DFT results

According to DFT-LDA, trigonal ordered Ge$_{0.2}$Si$_{0.8}$C (space group P3m1) has a cell volume per atom of 11 Å^3/atom.
At the MS1 level, zinc metasilicate ilmenite shows a cell volume per atom of 9 Å^3/atom. Measurements on ZnSiO3 (C2/c) find a volume of 11.05 Å³/atom (diffraction).
According to HSEsol, trigonal HgBi$_2$ (space group P$\bar{3}$m1) has a cell volume per atom of 31 Å^3/atom.
At the r2SCAN+D3(BJ) level, PtTe (space group R-3m) (+0.8% biaxial strain in the (0001) plane) shows a cell volume per atom of 23 Å^3/atom. In experiments on unstrained PtTe (R-3m), the volume is 22.65 Å³/atom (diffraction).
At the r²SCAN level, tetragonal Nb$_2$Ge (space group P4/nmm) shows a cell volume per atom of 17 Å^3/atom.
At the rVV10 level, hexagonal LaGaAl (space group P6$_3$/mmc) shows a cell volume per atom of 25 Å^3/atom.
At the r²SCAN level, monoclinic Pb$_2$SnZnTe$_4$ (space group Pm) shows a cell volume per atom of 39 Å^3/atom.
According to r2SCAN+rVV10, cubic Sc$_6$Al$_2$CN (space group Fm$\bar{3}$m) (ε_[111] = -2.4%, uniaxial) has a cell volume per atom of 17 Å^3/atom.